Calculated properties

When BaCuF4 (Cmc21) is measured, a = 4.476, b = 13.972, c = 5.551 Å (on the paper's own axes).
Task: estimate the PBEsol result for BaCuF$_{4}$ (space group Cmc2$_{1}$, orthorhombic) (-3% strain applied along the [001] axis).
Answer: lattice constant a 4.392 Å, lattice constant b 14.02 Å, lattice constant c 5.424 Å, density 5.507 g/cm³, mean distance to the nearest neighbour 2.083 Å and shortest distance from Cu to its first shell of neighbours 1.912 Å

Q: What does PBEsol give for InAl$_{2}$As$_{3}$ (space group P3m1, trigonal) (+1.6% strain applied along the [0001] axis)?
A: The volume is 24.8 Å³/atom.

Q: What does r2SCAN give for Sr$_{2}$ZrNbO$_{6}$ (space group I4/m, tetragonal)?
A: The formation energy is -3.36 eV/atom.

When unstrained GeTe (rhombohedral, R3m) is measured, the highest zone-centre phonon is 122 cm⁻¹ (A1 mode, Raman).
Task: estimate the PBEsol result for α-GeTe (space group R3m) (+1.5% biaxial strain in the (0001) plane) (remark: without LO-TO splitting).
Answer: highest zone-center phonon frequency 110 cm-1

Task: estimate the PBE result for half-Heusler ErNiSb (space group F-43m).
Answer: net magnetic moment 0.93 μB/atom

Q: What does optB88-vdW give for MoW$_{3}$S$_{8}$ (space group Imm2, orthorhombic) (-0.8% biaxial strain parallel to (001)) (remark: doubtful)?
A: The mean electron effective mass is 0.53 m_e.

Q: What does PBEsol give for YGaTe$_{2}$H$_{2}$ (space group Pmm2, orthorhombic)?
A: The density of states within about 0.2 eV of the Fermi level is 0.199 states/eV per atom.

Q: What does PBE+D3(BJ) give for LiGaCl$_{4}$ (space group C2/m, monoclinic) (-3% strain applied along the [010] axis)?
A: The longest distance from Ga to its first shell of neighbours is 2.434 Å and the mean transverse strain is 0.683 %.

Task: estimate the PBEsol result for InAlSb$_{2}$ (space group P3m1, trigonal) (using the GaAlSb$_{2}$ cell parameters).
Answer: hole mass (harmonic mean over directions) 0.161 m_e

Task: estimate the LDA result for Ga$_{2}$CS (space group P3m1, trigonal).
Answer: hole mass (harmonic mean over directions) 0.365 m_e, shear modulus (Hill average) 59.89 GPa, Young's modulus (Hill average) 149.4 GPa, elastic constant C11 227.7 GPa and elastic constant C12 66.61 GPa

When unstrained Ga (Cmce) is measured, the highest zone-centre phonon is 246 cm⁻¹ (Raman scattering).
Task: estimate the MACE-MPA-0 (machine-learned potential) result for α-Ga (-1.6% strain applied along the [010] axis) (remark: without LO-TO splitting).
Answer: highest zone-center phonon frequency 198 cm-1

When unstrained CdH2O2 (Cm) is measured, the volume is 9.85 Å³/atom (diffraction).
Task: estimate the rev-vdW-DF2 result for CdH2O2 (space group P-3m1) (+3% uniaxial strain along [11-20]).
Answer: volume 10.1 Å³/atom

Q: What does PET-OMAD-S (machine-learned potential) give for Sc$_{7}$GaN$_{8}$ (space group Cmmm, orthorhombic)?
A: The shear modulus (Hill average) is 149.7 GPa and the Young's modulus (Hill average) is 356.2 GPa.

Task: estimate the PBE result for Sc$_{3}$InAl$_{2}$N$_{6}$ (space group Cm, monoclinic).
Answer: mean electron effective mass 0.49 m_e

Task: estimate the r2SCAN result for Cd$_{4}$Se$_{3}$S (space group P$\bar{4}$3m, cubic).
Answer: volume 28.0 Å³/atom

In the lab, Mn2AlB2 (Cmmm) shows a volume of 9.35 Å³/atom (diffraction).
Q: What does SevenNet-l3i5 (machine-learned potential) give for Mn2AlB2 MAB phase (space group Cmmm)?
A: The volume is 9.1 Å³/atom.

Task: estimate the PBEsol result for AuAl (space group Pnma, orthorhombic).
Answer: volume 17.0 Å³/atom

Q: What does rVV10 give for Ge$_{2}$SSe (space group Pmc2$_{1}$, orthorhombic)?
A: The shear modulus (Hill average) is 17.01 GPa, the Young's modulus (Hill average) is 42.83 GPa and the Poisson's ratio (Hill average) is 0.259.

Task: estimate the r2SCAN result for Ba$_{3}$Sn$_{2}$ (space group P4$_{3}$2$_{1}$2, tetragonal).
Answer: hole mass (harmonic mean over directions) 0.858 m_e

Q: What does r2SCAN+rVV10 give for WMoS$_{2}$Te$_{2}$ (space group P$\bar{6}$m2, hexagonal) (+1.6% biaxial strain parallel to (0001))?
A: The energy relative to the unstrained cell is 6.633 meV/atom and the mean in-plane stress, positive in tension is 3.106 GPa.

Task: estimate the PBE result for zincblende ZnS (space group F$\bar{4}$3m, cubic).
Answer: energy relative to the wurtzite structure -2.95 meV/atom

Task: estimate the r2SCAN+rVV10 result for Al$_{2}$NP (space group R3m, rhombohedral) (+2% biaxial strain parallel to (0001)).
Answer: volume 15.4 Å³/atom

Q: What does PBE give for Ba$_{2}$Hf$_{2}$O$_{5}$S (space group I4/mmm, tetragonal) (-2.25% strain applied along the [110] axis)?
A: The hole mass (harmonic mean over directions) is 0.504 m_e, the energy relative to the unstrained cell is 6.710 meV/atom and the uniaxial stress, positive in tension is -5.859 GPa.

Task: estimate the MACE-MPA-0 (machine-learned potential) result for BaSrNb2O6 (space group P4/mmm).
Answer: shear modulus (Hill average) 71.77 GPa, Young's modulus (Hill average) 187.7 GPa, elastic constant C11 255.3 GPa, elastic constant C12 142.6 GPa, elastic constant C13 88.62 GPa and elastic constant C33 312.7 GPa

Q: What does LDA give for SnGe$_{7}$ (space group P$\bar{4}$3m, cubic)?
A: The bulk modulus is 67 GPa.

Task: estimate the MACE-MPA-0 (machine-learned potential) result for CoAuAl3 (space group P3m1) (+2% uniaxial strain along [0001], other dimensions held).
Answer: energy relative to the unstrained cell 4.871 meV/atom and uniaxial stress, positive in tension 4.880 GPa

Task: estimate the HSE06@PBE result for In3GaSe4 (space group P3m1) (+2% uniaxial strain along [11-20]).
Answer: calculated smallest direct gap 0.832 eV

Task: estimate the SevenNet-0 (machine-learned potential) result for ZrSn$_{2}$GeO$_{8}$ (space group Cmm2, orthorhombic) (remark: without LO-TO splitting).
Answer: highest zone-center phonon frequency 740 cm-1

Task: estimate the r2SCAN+rVV10 result for PtOTe (space group P3m1) (remark: doubtful).
Answer: density of states within about 0.2 eV of the Fermi level 0.080 states/eV per atom

Task: estimate the PBE+D3(BJ) result for Sn3S5Se (space group P3m1).
Answer: mean electron effective mass 0.37 m_e

Task: estimate the PET-OMat-S (machine-learned potential) result for CrReO6 (space group P4mm) (remark: doubtful: it relaxed to a cell whose proportions differ from the given one's by over 8%).
Answer: shear modulus (Hill average) 32.51 GPa, Young's modulus (Hill average) 78.16 GPa, elastic constant C11 219.8 GPa, elastic constant C12 86.51 GPa, elastic constant C13 17.97 GPa and elastic constant C33 10.62 GPa

Q: What does LDA give for AuIn3 (space group C2/m) (-2.25% biaxial strain in the (001) plane) (remark: doubtful)?
A: The mean Fermi velocity is 9.729 10⁵ m/s.